Calculated properties

Q: What does DFT-PBEsol give for pyrophanite (MnTiO3) (-1.5% equibiaxial strain in (0001))?
A: The net magnetization is 0.0 μ_B/atom.

Q: What does DFT-PBE give for sodium bismuth ruthenium oxide (NaBiRu2O6) (P4mm) (remark: doubtful)?
A: The net magnetization is 0.0 μ_B/atom.

Task: estimate the WC result for cubic V4GaS8.
Answer: net magnetization 0.4 μ_B/atom
Measurements on it find a saturation moment per atom of 0.062 μB.

Task: estimate the DFT-PBEsol result for Ca1 O2 Ru1 Se1 (P4/mmm) (under 15 GPa pressure) (remark: doubtful).
Answer: net magnetization 0.0 μ_B/atom

Task: estimate the DFT-PBEsol result for Co3Fe intermetallic (C2/m) (-2.4% equibiaxial strain in (001)).
Answer: net magnetization 1.8 μ_B/atom

Q: What does DFT-PBEsol give for iron boride (FeB) (Pnma) (-1.5% uniaxial strain parallel to [100])?
A: The net magnetization is 0.5 μ_B/atom.
In experiments on unstrained FeB (FeB type, Pnma), the saturation moment per atom is 0.56 μB (bulk magnetic measurements).

Task: estimate the DFT-r2SCAN result for Sr3MnNiO6 (C2/c).
Answer: net magnetization 0.5 μ_B/atom

Task: estimate the DFT-PBE result for cubic perovskite SrCoO3 (antiferromagnetic order between adjacent (001) planes).
Answer: net magnetization 0.0 μ_B/atom
In the lab, SrCoO3 (cubic perovskite, Pm-3m) shows a saturation moment per atom of 0.5 μB.

Task: estimate the PBE+U result for Pb3CoRhO6 (C2/c).
Answer: net magnetization 0.2 μ_B/atom

Task: estimate the DFT-PBE result for FeAg intermetallic (R-3m) (-0.8% equibiaxial strain in (10-10)).
Answer: net magnetization 1.4 μ_B/atom

Q: What does PBE+U give for B2 Mn3 O6 (Pnnm)?
A: The net magnetization is 0.0 μ_B/atom.

Q: What does DFT-PBEsol give for RhCo intermetallic (R-3m)?
A: The net magnetization is 1.1 μ_B/atom.

Task: estimate the DFT (LDA) result for MnPS3 (C2/m) (-3% biaxial strain in the (001) plane).
Answer: net magnetization 0.0 μ_B/atom

Task: estimate the DFT-r2SCAN result for Zr11VO24 (Pmm2) (+3% biaxial strain in the (001) plane).
Answer: net magnetization 0.0 μ_B/atom

Task: estimate the DFT-r2SCAN result for zirconium vanadium oxide (Zr3VO8) (Pm-3m).
Answer: net magnetization 0.1 μ_B/atom

Q: What does RPBE give for Co2Ni2PtSi3 (Pm) (on the lattice of Co2Ni2GeSi3)?
A: The net magnetization is 0.2 μ_B/atom.

Q: What does DFT-PBE give for V3Fe2CoSn3 intermetallic (P-62c)?
A: The net magnetization is 0.0 μ_B/atom.

Q: What does DFT-PBE give for a sheet of NiTiO2Br2?
A: The net magnetization is 0.3 μ_B/atom.

Task: estimate the DFT-PBEsol result for Mn4S2TeSe (P-6m2) (remark: not the ground state; doubtful).
Answer: net magnetization 1.9 μ_B/atom

Q: What does DFT-PBE give for Pb3Ru2O7 (I4/mmm) (remark: doubtful)?
A: The net magnetization is 0.2 μ_B/atom.

Task: estimate the DFT-PBEsol result for Ti2Ta2Co5Ni (P4mm) (-1% uniaxial strain along [001]).
Answer: net magnetization 0.3 μ_B/atom

Task: estimate the r²SCAN+D3(BJ) result for tetragonal MoO2.
Answer: net magnetization 0.7 μ_B/atom

Task: estimate the DFT-PBEsol result for CoAl3 (P-6m2).
Answer: net magnetization 0.1 μ_B/atom

Q: What does DFT-PBE give for iron palladium lead antimonide (FePd3Pb2Sb2) (Cmc2_1)?
A: The net magnetization is 0.3 μ_B/atom.